Computed values

- matlockite-type BaFCl [P4/nmm]: DFT (PBEsol) mass density 4.663 g/cc, average nearest-neighbor distance ⟨dNN⟩ 2.815 Å, cell parameter a 4.359 Å, lattice parameter c 7.189 Å, ⟨d⟩ from the Ba site to its 4 NNs 2.635 Å; vs measured: density = 4.51 g/cm³ (tetragonal, 291 K), a = 4.394 Å
- Hf₂N₄TiZr [I4̄m2]: r2SCAN meta-GGA mass density 10.16 g/cc, average nearest-neighbor distance ⟨dNN⟩ 2.231 Å, cell parameter a 4.486 Å, lattice parameter c 8.969 Å, ⟨d⟩ from the Hf site to its 6 NNs 2.238 Å
- CuAu-ordered AlGaN₂ [P4̄m2]: DFT (PBEsol) mass density 4.739 g/cc, average nearest-neighbor distance ⟨dNN⟩ 1.909 Å, cell parameter a 3.142 Å, lattice parameter c 4.425 Å, ⟨d⟩ from the N site to its 4 NNs 1.922 Å
- zinc blende CdTe [F4̄3m], uniaxially strained by +3% along [001]: DFT (PBEsol) mass density 5.768 g/cc, average nearest-neighbor distance ⟨dNN⟩ 2.822 Å, minimum first-shell distance around Cd 2.822 Å, longest Cd–neighbour distance in the first coordination sphere 2.822 Å, avg. transverse strain εT -1.183 %; vs measured: unstrained CdTe (F-43m): density = 5.854 g/cm³ (single crystal, 293 K)
- rock-salt SrTe [Fm-3m]: DFT (PBEsol) mass density 4.938 g/cc, average nearest-neighbor distance ⟨dNN⟩ 3.308 Å, cell parameter a 6.615 Å, ⟨d⟩ from the Sr site to its 6 NNs 3.308 Å; vs measured: density = 4.83 g/cm³ (rock-salt), a = 6.66 Å (cF8)
- AlCuRu [I4mm]: DFT (PBEsol) mass density 8.264 g/cc, average nearest-neighbor distance ⟨dNN⟩ 2.534 Å, cell parameter a 2.979 Å, lattice parameter c 8.674 Å, ⟨d⟩ from the Ru site to its 14 NNs 2.728 Å
- AgCuIn₂ [Pmm2]: DFT (PBEsol) mass density 8.929 g/cc, average nearest-neighbor distance ⟨dNN⟩ 2.801 Å, cell parameter a 3.152 Å, length of lattice vector b 4.292 Å, lattice parameter c 5.514 Å, ⟨d⟩ from the In site to its 12 NNs 2.995 Å
- RuNi [R-3m]: DFT (PBEsol) mass density 11.02 g/cc, average nearest-neighbor distance ⟨dNN⟩ 2.557 Å, cell parameter a 2.587 Å, lattice parameter c 12.45 Å, ⟨d⟩ from the Ni site to its 12 NNs 2.572 Å
- Mg3Be [P63/mmc]: DFT (PBEsol) mass density 1.860 g/cc, average nearest-neighbor distance ⟨dNN⟩ 2.867 Å, cell parameter a 6.016 Å, lattice parameter c 4.667 Å, mean bond length at the Be site for 12-fold coordination 2.938 Å, mean bond length at the Mg site for 12-fold coordination 2.966 Å
- Al₆CuW [P4/mmm]: DFT (PBEsol) mass density 5.720 g/cc, average nearest-neighbor distance ⟨dNN⟩ 2.711 Å, cell parameter a 3.834 Å, lattice parameter c 8.082 Å, ⟨d⟩ from the Cu site to its 12 NNs 2.751 Å
- Ba2SrAl3Si3H3 [R3]: DFT (PBEsol) mass density 3.723 g/cc, average nearest-neighbor distance ⟨dNN⟩ 2.130 Å, cell parameter a 7.393 Å, lattice parameter c 15.00 Å, mean bond length at the Sr site for 3-fold coordination 2.448 Å, mean bond length at the Ba site for 3-fold coordination 2.569 Å
- antifluorite Cl₆K₂Pt: r2SCAN meta-GGA mass density 3.454 g/cc, average nearest-neighbor distance ⟨dNN⟩ 2.581 Å, cell parameter a 9.776 Å, ⟨d⟩ from the K site to its 12 NNs 3.458 Å; vs measured: density = 3.5 g/cm³, a = 9.649 Å (8 K, diffraction)
- SrZn₅ [P6/mmm]: DFT (PBEsol) mass density 6.463 g/cc, average nearest-neighbor distance ⟨dNN⟩ 2.698 Å, cell parameter a 5.424 Å, lattice parameter c 4.180 Å, ⟨d⟩ from the Sr site to its 18 NNs 3.326 Å; vs measured: a = 5.549, c = 4.283 Å (D2d)
- half-Heusler CdLiN [F4̄3m]: DFT (PBEsol) mass density 5.923 g/cc, average nearest-neighbor distance ⟨dNN⟩ 2.299 Å, cell parameter a 5.308 Å, ⟨d⟩ from the Cd site to its 4 NNs 2.299 Å
- As₃Ga₄P [P4̄3m]: DFT (PBEsol) mass density 5.045 g/cc, average nearest-neighbor distance ⟨dNN⟩ 2.404 Å, cell parameter a 5.604 Å, mean bond length at the As site for 4-fold coordination 2.442 Å, mean bond length at the P site for 4-fold coordination 2.381 Å
- L12 Cu₃Pt: DFT (PBEsol) mass density 12.97 g/cc, average nearest-neighbor distance ⟨dNN⟩ 2.594 Å, cell parameter a 3.669 Å, mean bond length at the Pt site for 12-fold coordination 2.594 Å, mean bond length at the Cu site for 12-fold coordination 2.594 Å; vs measured: a = 3.717 Å (cubic)
- VWSi [F-43m]: DFT (PBEsol) mass density 8.705 g/cc, average nearest-neighbor distance ⟨dNN⟩ 2.535 Å, cell parameter a 5.854 Å, ⟨d⟩ from the W site to its 8 NNs 2.535 Å
- half-Heusler MgNiBi [F-43m]: DFT (PBEsol) mass density 8.219 g/cc, average nearest-neighbor distance ⟨dNN⟩ 2.676 Å, cell parameter a 6.179 Å, ⟨d⟩ from the Bi site to its 4 NNs 2.676 Å; vs measured: a = 6.162 Å (MgAgAs type)
- β-ClCs: DFT (PBEsol) mass density 3.422 g/cc, average nearest-neighbor distance ⟨dNN⟩ 3.444 Å, cell parameter a 6.888 Å, ⟨d⟩ from the Cl site to its 6 NNs 3.444 Å; vs measured: density = 3.23 g/cm³ (halite type, high-temperature phase), a = 7.11 Å (β (rock salt), above 730 K)
- Cl₆Cs₂NaY [Fm3̄m]: r2SCAN meta-GGA mass density 3.173 g/cc, average nearest-neighbor distance ⟨dNN⟩ 2.872 Å, cell parameter a 10.73 Å, ⟨d⟩ from the Y site to its 6 NNs 2.627 Å; vs measured: a = 10.732 Å (elpasolite (cubic K2NaAlF6 type), powder X-ray diffraction)
- CaSn [Cmcm]: DFT (PBEsol) mass density 4.490 g/cc, average nearest-neighbor distance ⟨dNN⟩ 3.062 Å, cell parameter a 4.740 Å, length of lattice vector b 11.45 Å, lattice parameter c 4.327 Å, ⟨d⟩ from the Ca site to its 15 NNs 3.732 Å; vs measured: a = 4.81, b = 11.54, c = 4.35 Å (base-centered orthorhombic Cmcm, single crystal, single-crystal X-ray diffraction, on the paper's own axes)
- HfPtRuSi₂ [I4̄m2]: DFT (PBEsol) mass density 11.59 g/cc, average nearest-neighbor distance ⟨dNN⟩ 2.455 Å, cell parameter a 3.929 Å, lattice parameter c 9.854 Å, ⟨d⟩ from the Pt site to its 4 NNs 2.373 Å
- SiGeO4 [I41md]: DFT (PBEsol) mass density 5.280 g/cc, average nearest-neighbor distance ⟨dNN⟩ 1.791 Å, cell parameter a 6.096 Å, lattice parameter c 5.576 Å, mean bond length at the Ge site for 6-fold coordination 1.877 Å, mean bond length at the Si site for 6-fold coordination 1.805 Å
- cubic AlSb, uniaxially strained by +1.5% along [001]: DFT (PBEsol) mass density 4.214 g/cc, average nearest-neighbor distance ⟨dNN⟩ 2.670 Å, minimum first-shell distance around Al 2.670 Å, longest Al–neighbour distance in the first coordination sphere 2.670 Å, avg. transverse strain εT -0.486 %; vs measured: unstrained AlSb (F-43m): density = 4.18 g/cm³ (solid at its melting point)
- CaSr₃ [Pm3̄m]: DFT (PBEsol) mass density 2.570 g/cc, average nearest-neighbor distance ⟨dNN⟩ 4.105 Å, cell parameter a 5.806 Å, mean bond length at the Ca site for 12-fold coordination 4.105 Å, mean bond length at the Sr site for 12-fold coordination 4.105 Å
- B2 CdSc: DFT (PBEsol) mass density 6.172 g/cc, average nearest-neighbor distance ⟨dNN⟩ 3.018 Å, cell parameter a 3.485 Å, ⟨d⟩ from the Sc site to its 8 NNs 3.018 Å; vs measured: a = 3.513 Å (CsCl type, 298 K)
- B₆Sc₂Ti [R3̄m]: DFT (PBEsol) mass density 4.007 g/cc, average nearest-neighbor distance ⟨dNN⟩ 1.994 Å, cell parameter a 5.352 Å, lattice parameter c 10.16 Å, mean bond length at the Ti site for 12-fold coordination 2.455 Å, mean bond length at the Sc site for 12-fold coordination 2.461 Å
- cristobalite-type AsBO₄ [I4̄]: DFT (PBEsol) mass density 3.579 g/cc, average nearest-neighbor distance ⟨dNN⟩ 1.513 Å, cell parameter a 4.518 Å, lattice parameter c 6.807 Å, ⟨d⟩ from the As site to its 4 NNs 1.714 Å; vs measured: density = 3.64 g/cm³ (tetragonal, 298 K), a = 4.458, c = 6.796 Å
- Al [Fm-3m]: DFT (PBEsol) mass density 2.777 g/cc, average nearest-neighbor distance ⟨dNN⟩ 2.836 Å, cell parameter a 4.011 Å, ⟨d⟩ from the Al site to its 12 NNs 2.836 Å; vs measured: density = 2698 kg/m³ (293 K), a = 4.05 Å (fcc, 298 K, X-ray diffraction)
- spinel MgGa2O4 [Fd-3m]: DFT (PBEsol) mass density 5.168 g/cc, average nearest-neighbor distance ⟨dNN⟩ 1.981 Å, cell parameter a 8.365 Å, ⟨d⟩ from the Ga site to its 6 NNs 2.003 Å; vs measured: density = 5.298 g/cm³ (spinel, X-ray density), a = 8.28 Å (spinel, polycrystal)
- Al₆TiW [Cmmm]: DFT (PBEsol) mass density 5.425 g/cc, average nearest-neighbor distance ⟨dNN⟩ 2.677 Å, cell parameter a 5.356 Å, length of lattice vector b 8.390 Å, lattice parameter c 5.362 Å, ⟨d⟩ from the Ti site to its 12 NNs 2.777 Å
- cubic BAs [F-43m], +2.4% uniaxial strain along [001]: DFT (PBEsol) mass density 5.175 g/cc, average nearest-neighbor distance ⟨dNN⟩ 2.075 Å, minimum first-shell distance around As 2.075 Å, longest As–neighbour distance in the first coordination sphere 2.075 Å, avg. transverse strain εT -0.453 %; vs measured: unstrained BAs (F-43m): density = 5.22 g/cm³